{"compound": "rhombohedral perovskite potassium niobium oxide", "system": "initial structure: R3m", "method": "GGA-PBEsol", "computed band gap [eV]": 2.2}
{"compound": "FeLiS2", "space_group": "C2/m", "system": "(001)-plane biaxial strain: +3%, cell clamped out of plane", "method": "GGA-PBEsol", "computed band gap [eV]": 0.0}
{"compound": "NaCl-type calcium monoselenide", "method": "HSE06@PBE", "computed band gap [eV]": 3.2, "observed": "band gap = 3.85 eV (NaCl type, single crystal, 2 K, indirect, X conduction band to Γ valence band)"}
{"compound": "MgO3Ru", "space_group": "R-3", "system": "with the lattice vectors of MgFeO3", "method": "rev-vdW-DF2", "computed band gap [eV]": 0.0}
{"compound": "ordered GaP0.4As0.4Sb0.2", "space_group": "Imm2", "system": "with the lattice vectors of Al5P2As2Sb", "method": "HSE06+D3(BJ)", "computed band gap [eV]": 1.2}
{"compound": "δ-gallium(II) selenide", "method": "HSE06@PBE", "computed band gap [eV]": 1.6, "observed": "GaSe (P63mc): band gap = 3.0 eV (film, 2 layers, 77 K, scanning tunnelling spectroscopy)"}
{"compound": "gallium(II) telluride", "system": "2D form", "method": "HSE", "computed band gap [eV]": 2.2}
{"compound": "ordered W0.25Mo0.75N", "space_group": "C2/m", "system": "under uniaxial strain of -1.5% in the [010] direction", "method": "GGA-PBEsol", "computed band gap [eV]": 0.0}
{"compound": "MgZn2S3", "space_group": "Cc", "method": "HSEsol", "computed band gap [eV]": 3.8}
{"compound": "MgTi2O4", "space_group": "Fd-3m", "system": "-2.4% biaxial strain in the (001) plane", "method": "GFN1-xTB (tight binding)", "computed band gap [eV]": 0.0}
{"compound": "N4PbSi2", "space_group": "I-42d", "method": "r²SCAN0", "computed band gap [eV]": 3.0}
{"compound": "CdHgS2", "space_group": "P3m1", "system": "-2% uniaxial strain along [0001]", "method": "GGA-PBE", "computed band gap [eV]": 0.4}